formula, symmetry, system, functional, remark, highest optical phonon frequency at Γ [cm^-1], experimental value
SiGe, #51, -, DFT (PBE), without LO-TO splitting, 467, "Si0.5Ge0.5 (diamond-type random alloy, Fd-3m): highest zone-centre phonon = 490 cm⁻¹ (film, 300 K, Raman scattering)"
TiW, Cmmm, +3% uniaxial strain along [010], PET-MAD-S 1.6 (machine-learned potential), without LO-TO splitting, 228, -
wurtzite AlN, P63mc, +0.5% uniaxial strain along [0001], DFT (PBEsol), without LO-TO splitting, 712, "AlN (F-43m): highest zone-centre phonon = 646 cm⁻¹ (film, infrared spectroscopic ellipsometry)"
CaCdSnH₂, #156, -, MACE-MPA-0 (machine-learned potential), without LO-TO splitting, 1256, -
HgZnSeTe, #160, -1% uniaxial strain along [0001], Stillinger-Weber (force field), without LO-TO splitting, 292, -
CdZnS₂, #156, -1.2% uniaxial strain along [0001], DFT (PBEsol), without LO-TO splitting, 329, -
β-tin silicon, #141, -, PET-OMAD-S (machine-learned potential), without LO-TO splitting, 341, "Si (diamond cubic, Fd-3m): highest zone-centre phonon = 520 cm⁻¹ (single crystal, micro-Raman)"
Ba₂ZrTiO₆, #99, -, DFT (PBE), without LO-TO splitting, 726, -
Y₂TiAlO₆, #123, -, SevenNet-l3i5 (machine-learned potential), without LO-TO splitting, 796, -
Al₄PN₃, #215, -, DFT (PBE), without LO-TO splitting, 561, -
zinc-blende GaAs, F-43m, -, PBE+D2, without LO-TO splitting, 272, "highest zone-centre phonon = 269.1 cm⁻¹ (polycrystal, 295 K, micro-Raman)"
Al₂PSb, #160, +0.8% biaxial strain in the (0001) plane, DFT (PBE), without LO-TO splitting, 402, -
wurtzite gallium antimonide, -, +3.38% shear strain between [1-100] and [11-20], PBEsol+D3, without LO-TO splitting, 229, "unstrained GaSb (zinc blende, F-43m): highest zone-centre phonon = 225.6 cm⁻¹ (Raman scattering)"
InGaAsSb, Pmm2, -2.4% biaxial strain in the (001) plane, DFT (PBE), without LO-TO splitting, 222, -
L10 NiFe, #123, -1.5% biaxial strain in the (100) plane, EAM (force field), without LO-TO splitting, 313, -
CoNiCu₂, #166, -, EAM (force field), without LO-TO splitting, 303, -